Formula & Symmetry & System & Method & Result & measured \\
\hline
CrAsS & Pmn2$_1$ & - & GGA-PBE & V/N 17.6 Å³/atom & - \\
CuRhF$_6$ & R$\bar{3}$ & transition: Curie & PBE linear response, mean field & MFA Curie temperature from linear-response J$_{ij}$ 411 K & - \\
FeRuCl$_6$ & P312 & - & r²SCAN+U & ΔE$_f$ -0.90 eV per atom & - \\
YPaO$_4$ & I4$_1$/amd & - & r²SCAN+rVV10 & shear modulus of elasticity 91 GPa; elastic modulus (E) 239 GPa & - \\
(N$_4$H$_4$)(Cl$_2$)$_2$ & P$\bar{1}$ & - & rev-vdW-DF2 & magnetic moment per atom 0.00 μ_B/atom & - \\
CsNa$_4$Pt & I4/mcm & - & r²SCAN & V/N 40.3 Å³/atom & - \\
MoNS & R$\bar{3}$m & - & r²SCAN+rVV10 & magnetic moment per atom 0.00 μ_B/atom & - \\
orthorhombic GeS & Pnma & - & HSE & calculated band-gap energy 0.32 eV & band gap = 1.59 eV (single crystal, room-temperature absorption) \\
K$_5$AuO$_2$I$_2$ & I4/mmm & - & r²SCAN & V/N 27.7 Å³/atom & K5AuO2I2 (Pbam): volume = 27.84 Å³/atom (diffraction) \\
KCuFe$_2$O$_4$ & P2$_1$ & - & r²SCAN & crystal density 3.74 g cm⁻³; decomposition energy ΔE$_d$ (compound minus competing phases) 53 meV atom⁻¹; cohesive energy of the solid 4.65 eV per atom & - \\
CuFeS2 & Pna21 & - & r²SCAN & site magnetic moment (max.) 3.35 Bohr magnetons; magnetisation μ$_{0M}$ 0.00 T; energy advantage of parallel spin alignment over the best alternative arrangement -417 meV per magnetic atom & CuFeS2 (chalcopyrite, I-42d): ordered moment = 3.8 μB (for Fe) \\
CoPd$_2$Cl$_6$ & C2/m & - & r²SCAN+U & V/N 22.9 Å³/atom & - \\
KAlTe$_2$ & I4/mcm & - & r²SCAN & magnetic moment per atom 0.00 μ_B/atom & - \\
YAgO$_2$ & P6$_3$/mmc & - & r²SCAN & ΔE$_f$ -2.49 eV per atom & - \\
Na$_2$LiAuS$_2$ & Ibam & - & an optimally tuned hybrid (PBE-based, with a spin-orbit correction) & calculated lowest direct band gap minus fundamental band gap from the optimally tuned hybrid 0.23 eV & - \\
BaCaSn & I4/mmm & - & r²SCAN & site magnetic moment (max.) 0.17 Bohr magnetons; magnetisation μ$_{0M}$ 0.00 T; unsigned degree of spin polarisation at E$_F$ 0.0 %; energy advantage of parallel spin alignment over the best alternative arrangement -10 meV per magnetic atom & - \\